formula; space group; functional; volume per atom [Å^3/atom]; observed
In2Ga3Se3; P-3, #147; r2SCAN+rVV10; 26; -
TlAuCl4; C2/c, #15; r2SCAN+rVV10; 27; volume = 28.26 Å³/atom (diffraction)
In3AlSe5S; Pm, #6; r2SCAN+rVV10; 26; -
La4H9; I4/mmm, #139; r2SCAN+rVV10; 14; -
NaOCN; R3m, #160; HSE; 14; volume = 13.93 Å³/atom (diffraction)
CsCuSe; Cmcm; r2SCAN+rVV10; 35; -
TiWC2; P63/mmc, #194; GGA-PBEsol; 10; -
Nb6PdPt; Pm-3, #200; r2SCAN+rVV10; 17; -
Tl2ThCl6; P-3m1, #164; r2SCAN+rVV10; 29; -
Li7RhPbSi; Amm2, #38; r²SCAN; 16; -
HfRh3; Pm-3m, #221; r²SCAN; 15; volume = 14.96 Å³/atom (diffraction)
HfCu2Si2; I4/mmm, #139; r²SCAN; 14; -
NiAs-type IrSb; -; r2SCAN+rVV10; 19; -
NaHSe; R-3m, #166; r2SCAN+rVV10; 19; -
Th2SnPo; Fd-3m; r²SCAN; 34; -
Tl3ReO5; I4mm; r²SCAN; 18; -
Cs2(NO2)Cl; Pmm2, #25; HSE06+D3; 25; -
ScGa(CN2)3; P-6c2; r²SCAN; 12; -
CsIO3; R3m, #160; r²SCAN; 21; volume = 20.37 Å³/atom (296 K, diffraction)
BaO; F-43m, #216; r²SCAN; 26; -
SiAsBr; P3m1, #156; r2SCAN+D4; 26; -
InSbTe2; P4/mmm, #123; r²SCAN; 31; -
RuAsTe; P21/c; r2SCAN+rVV10; 20; -
Rb3AgSn4; Pmmn, #59; r2SCAN+rVV10; 39; -
Cs2AgScCl6; Fm-3m; r2SCAN+rVV10; 28; -
ScGeTe3; R-3, #148; optB86b-vdW; 31; -
ZrNb2; I4/mmm, #139; r²SCAN; 20; -
K4Na2O; I4/mmm, #139; r2SCAN+rVV10; 43; -
HfNbSi; Pnma, #62; GGA-PBEsol; 17; -
Hg3OI; C2/m; r2SCAN+rVV10; 28; -
TlCa2BiS4; Cmmm, #65; r2SCAN+rVV10; 25; -
LiAgBr2; P-4m2; r2SCAN+rVV10; 27; -